Within AM05, rhombohedral HNiOF (space group R3m) (spins parallel) is found to have a magnetization M of 0.5 μ_B/atom. spinel ZnGa$_{2}$O$_{4}$ (space group Fd-3m) (-0.8% uniaxial strain along [001]) was studied in PBEsol, where its computed energy gap equals 2.5 eV. monoclinic C$_{24}$H$_{16}$ (space group P2$_{1}$) (at 8 GPa) was studied in rVV10, where its unit-cell edge length a equals 5.747 Å, its b lattice parameter equals 6.234 Å, its lattice parameter c equals 16.11 Å, its density equals 1.758 g/cm3, its average nearest-neighbour interatomic distance equals 1.146 Å and its shortest H–X distance (X in the first shell) equals 1.078 Å. Measurements on C24H16 (P21) find a = 6.157, b = 7.252, c = 16.757 Å (single crystal, single-crystal X-ray diffraction, on the paper's own axes). orthorhombic Cu$_{3}$Se$_{2}$ (space group Cmcm) was studied in PET-OMat-S (machine-learned potential), where its VRH shear modulus G equals 15.09 GPa, its VRH Young's modulus equals 42.89 GPa, its Poisson's ratio (Hill) equals 0.421, its speed of sound (longitudinal, polycrystalline) equals 3.920 km/s, its polycrystalline transverse sound velocity equals 1.446 km/s and its θ$_{D}$ from the mean sound velocity equals 193.8 K. tetragonal TiPd (space group P4/mmm) was studied in EV93, where its electronic density of states near the Fermi level (within about 0.2 eV) equals 1.341 states/eV per atom and its mean carrier speed at the Fermi energy equals 3.488 10⁵ m/s. Within PBEsol, BaMgAu2Zn (space group F222) (F222 order) is found to have an electronic density of states near the Fermi level (within about 0.4 eV) of 0.471 states/eV per atom and a ΔE vs. I-4m2 order of 3.380 meV/atom. monoclinic Fe$_{2}$Co$_{2}$Cu$_{5}$Au$_{3}$ (space group Cm) was studied in r2SCAN, where its ΔE$_{f}$ equals 0.1 eV atom⁻¹. Within GW (G0W0 from PBEsol), monoclinic Rb$_{2}$Si$_{2}$Se$_{5}$ (space group C2/c) is found to have a computed min. direct gap of 3.847 eV. Within mBJ, C12H14Cl2N2O8 (space group P-1) (remark: doubtful) is found to have a CBM effective mass of 2.30 m₀. Within SCAN+rVV10, Li2HgSiSe4 (space group Ama2) (remark: doubtful: it includes the strain energy of another functional's geometry) is found to have a ΔE$_{f}$ of -0.8 eV atom⁻¹. Within PET-OMAD-S+D3(BJ) (machine-learned potential), rhombohedral Hg$_{7}$Se$_{5}$Te$_{2}$ (space group R3m) (-0.75% biaxial strain in the (0001) plane) is found to have a mean atomic volume of 29 Å³ per atom. W2Ru5Ni (space group Amm2) (-2% biaxial strain in the (001) plane) was studied in MS-B86bl, where its electronic density of states near the Fermi level (within about 0.2 eV) equals 0.601 states/eV per atom. Within PBEsol, Mn4Co3Pt (space group P4/mmm) is found to have a c$_{11}$ of 316.6 GPa, a c$_{12}$ of 155.9 GPa, a c$_{13}$ of 161.8 GPa, a c$_{33}$ of 310.5 GPa, a c$_{44}$ of 129.1 GPa and a Poisson's ratio (Hill) of 0.288. monoclinic Ag$_{9}$Zn$_{2}$ (space group C2/m) was studied in r2SCAN, where its computed energy gap equals 0.0 eV. Nb2GaC (space group R3m) was studied in PBEsol, where its mean atomic volume equals 14 Å³ per atom. tetragonal BaSrCa$_{2}$Sb$_{2}$O (space group I4mm) was studied in PBEsol, where its computed min. direct gap equals 0.518 eV. tetragonal Pd$_{9}$NiAg$_{2}$ (space group P4/mmm) (-3% biaxial strain in the (001) plane) was studied in WC (remark: doubtful: the k-mesh, or the interpolation on it, may be too coarse), where its largest atomic spin magnetic moment equals 0.771 μB. monoclinic Hg$_{2}$SO$_{4}$ (space group P2/c) was studied in r²SCAN+D3(BJ), where its orientationally averaged effective hole mass (harmonic average) equals 0.512 m₀. orthorhombic Fe$_{2}$Co$_{5}$ (space group Immm) was studied in EAM (force field), where its lowest zone-centre optic mode frequency (negative when imaginary) equals 48.69 cm^-1. tetragonal Ca$_{2}$HfNbSe$_{6}$ (space group P4/mmm) was studied in SOGGA, where its electronic density of states near the Fermi level (within about 0.2 eV) equals 0.337 states/eV per atom. Within rev-vdW-DF2, monoclinic AgAuS$_{2}$ (space group C2/m) (remark: without LO-TO splitting) is found to have a highest-frequency Γ mode without LO–TO splitting of 308 cm^-1. Within vdW-DF-cx, orthorhombic ScAgZrSe$_{4}$ (space group Imma) is found to have a computed min. direct gap of 0.253 eV. Within rVV10, monoclinic C$_{10}$H$_{6}$O$_{6}$ (space group C2/c) (at 1 GPa) is found to have a computed energy gap of 2.2 eV. Within MACE-MPA-0 (machine-learned potential), rhombohedral MnRuRhGa (space group R3m) (at 6 GPa) is found to have a mean atomic volume of 13 Å³ per atom.